DFT results

* cubic EuF2: r²SCAN+D3 atomic volume 16.2 Å^3/atom; vs experiment: volume 16.23 Å³/atom (diffraction)